DFT results

## F6 Rb3 Sc1 (R-3, #148)
r2SCAN meta-GGA results
mean atomic volume: 19.4 A^3/atom

## Cs3 Fe1 O3 (P21/m, #11)
r2SCAN+rVV10 results
mean atomic volume: 25.7 A^3/atom

## F2 Mg1 O5 P2 (Fdd2, #43)
DFT (PBE) results
mean atomic volume: 27.8 A^3/atom

## BeCo(SeO3)2 (P21)
r2SCAN+U results
mean atomic volume: 11.8 A^3/atom

## Co1 Fe2 Rh1 (F-43m, #216)
DFT (PBE) results
mean atomic volume: 12.6 A^3/atom

## Cs2 F3 Mn1 (C2/m, #12)
r2SCAN+U results
mean atomic volume: 29.8 A^3/atom

## Ba1 Mg2 Sb2 (P-3m1, #164)
r2SCANh results
mean atomic volume: 32.4 A^3/atom
measured: volume 31.92 Å³/atom (diffraction)

## fergusonite YNbO4 (C2/c)
r2SCAN meta-GGA results
mean atomic volume: 12.3 A^3/atom
measured: volume 12.36 Å³/atom (diffraction)

## Ag1 Ni1 O6 Se2 (P21/c, #14)
r2SCAN meta-GGA results
mean atomic volume: 12.3 A^3/atom

## SbAs3Se6 (P21)
r2SCAN+rVV10 results
mean atomic volume: 27.1 A^3/atom

## Ga1 I3 (R-3, #148)
r2SCAN+D4 results
mean atomic volume: 36.2 A^3/atom
measured: Ga1 I3 (P21/c): volume 41.08 Å³/atom (diffraction)

## B3 H1 Li1 Nb1 (Imma, #74), spin-paired calculation
r2SCAN meta-GGA results
mean atomic volume: 9.3 A^3/atom